1. ZnYGe (P-6m2, #187): DFT-r2SCAN net magnetization 0.00 μB per atom
2. TaSCl₂ (C2/m, #12): r²SCAN+rVV10 density 5.21 g/cc, signed distance to the hull of all other phases (positive above) 228 meV atom⁻¹, atomisation energy per atom 4.78 eV per atom
3. Ru₃La₂Si₅ (Ibam, #72): a learned potential, quasi-harmonic to first order, on a structure that the potential relaxed and DFT didn't thermal expansion coefficient along the c axis at 300 K from a machine-learned potential 13.3 ppm/°C
4. AgCaGe (P-62m, #189): PET-OMAD, quasi-harmonic to first order (on a structure that the potential relaxed and DFT didn't) direction-averaged linear CTE at 300 K (MLIP) 25.8 ppm/°C, Grüneisen parameter γ at 300 K (MLIP) 2.45, MLIP-predicted coefficient of thermal expansion αa at 300 K -19.8 ppm/°C, linear thermal expansion coefficient along the b axis at 300 K from a machine-learned potential -19.8 ppm/°C, thermal expansion coefficient along the c axis at 300 K from a machine-learned potential 117.0 ppm/°C
5. CsLiHf2S5 (Cm): a learned potential, harmonic, on a structure that the potential relaxed and DFT didn't lowest zone-center optical phonon frequency (MLIP, imaginary shown as negative) 31 cm^-1, highest Γ-point phonon frequency without LO-TO splitting (machine-learning potential) 420 cm^-1, lowest phonon frequency at cell-doubling wavevectors from a machine-learning potential (negative if imaginary) 17 cm^-1, largest imaginary phonon frequency from a machine-learning potential (given as negative, 0 if none) 0 cm^-1, highest phonon frequency from a machine-learned interatomic potential 439 cm^-1, MLIP-predicted mean phonon wavenumber 202 cm^-1
6. Al₂ZnS₄ (R-3m, #166): DFT-r2SCAN computed min. direct gap 2.13 eV
7. BeK₂SiO₄ (I-4, #82): DFT-r2SCAN heat of formation -2.66 eV per atom
8. HoInO3 (P63cm): DFT-r2SCAN heat of formation -2.89 eV per atom
9. NbNa₃O₄ (C2/m, #12): r²SCAN+rVV10 net magnetization 0.00 μB per atom
10. ThZnTeO₆ (P-31c, #163): HSE06 with spin-orbit coupling HSE06 spin splitting at the conduction band minimum 0.000 meV, Eg (HSE06+SOC) 5.08 eV, VB-edge spin splitting Δv from HSE06 0.000 meV, Rashba parameter at the conduction band minimum (HSE06) 0.00 eV Å, Rashba spin-orbit coupling parameter at the top of the valence band in HSE06 0.00 eV Å, HSE06 lowest direct band gap minus fundamental band gap, both including spin–orbit coupling 0.00 eV
11. ZrNF (P2₁/c, #14): r²SCAN+rVV10 computed Eg 2.57 eV
12. VLi₃O₄ (P6₃mc, #186): DFT-HSE06 computed min. direct gap 5.80 eV [measured: VLi3O4 (Pmn21): optical gap 3.87 eV (single crystal, UV-visible transmission edge)]
13. Pa₂CaN₄ (P2/m, #10): DFT-r2SCAN heat of formation -1.61 eV per atom
14. BaCdIn2Pb (I4mm): DFT-r2SCAN hyperbolic bandwidth 0.00 eV, CIELAB chroma 2, color coordinate L* 83, colour coordinate a* -2, colour coordinate b* -1, smallest eigenvalue of the plasma frequency tensor 2.69 eV
15. Al₄CO₄ (I-4, #82): DFT-r2SCAN computed Eg 3.75 eV
16. BaI₄ (C2/m, #12): r²SCAN+rVV10 net magnetization 0.00 μB per atom
17. TiCaF₆ (R-3, #148): r²SCAN+rVV10 net magnetization 0.00 μB per atom
18. Hg3SiTe2F6 (P-3m1): r²SCAN+D4 net magnetization 0.00 μB per atom
19. U₄BaO₁₂ (Im-3m, #229): DFT-r2SCAN heat of formation -3.39 eV per atom
20. La3Cu3P4 (I-43d): DFT-HSE06 computed Eg 1.00 eV
21. TiZrBa₂S₆ (I4/m, #87): DFT-HSE06 computed min. direct gap 1.24 eV
22. NbRbOCl₄ (C2, #5): DFT-r2SCAN ε_inf 3.38
23. Sn₂InCl₅ (I4/mcm, #140): DFT-r2SCAN minimum directional electron effective mass 0.43 m0, m*e along the heaviest axis 45.54 m0, DOS effective mass of electrons mde 1.77 m0, interband spacing to the next-higher band at the electron band edge 0.53 eV, minimum CB to CB+1 separation ΔE_min around the CBM 0.22 eV, lowest hole effective mass in any crystal direction 1.72 m0
24. Rh₄Li₃H₄ (P-6m2, #187): DFT-r2SCAN average volume per atom 9.3 Å3/atom
25. Ca2Pt2Al (C2/c): DFT-r2SCAN hyperbolic bandwidth 0.00 eV, CIELAB chroma 4, color coordinate L* 79, colour coordinate a* -2, colour coordinate b* 4, smallest eigenvalue of the plasma frequency tensor 1.83 eV
26. La2GeI2 (R-3m): DFT-HSE06 computed min. direct gap 0.73 eV
27. TaO₂F (Pmma, #51): r²SCAN+rVV10 lowest optic-mode frequency ω_opt,min -46 cm^-1, top of the phonon spectrum at Γ with the LO–TO correction applied 1052 cm^-1
28. Th₃P₄ (I-43d, #220): DFT-r2SCAN lattice thermal conductivity along the most conductive direction at 600 K (BTE, r2SCAN) 2.18 W/m-K, MFP below which phonons contribute 50% of κ_lat at 600 K (r²SCAN, BTE) 16.7 nm, average lattice thermal conductivity κL at 600 K without isotope scattering (Boltzmann transport equation, r2SCAN) 2.18 W/m-K, four-phonon contribution to the total scattering rate of heat-carrying phonons at 600 K (BTE, r2SCAN) 8 %, r2SCAN-BTE κl ∥ a at 600 K 2.18 W/m-K, κph(600 K) parallel to b from the Peierls–Boltzmann equation at the r²SCAN level 2.18 W/m-K
29. Zr2AsN (P63/mmc): DFT-PBEsol intrinsic resistivity at 300 K 17.6 μΩ·cm
30. CsCaCO₃F (P-6m2, #187): DFT-HSE06 computed Eg 6.17 eV
31. KTh2Te6 (I4/mmm): DFT-r2SCAN hyperbolic bandwidth 0.61 eV, CIELAB chroma 9, color coordinate L* 66, colour coordinate a* 3, colour coordinate b* 9, smallest eigenvalue of the plasma frequency tensor 0.21 eV
32. PdCs₂Se₂ (Immm, #71): evGW0 computed Eg 2.35 eV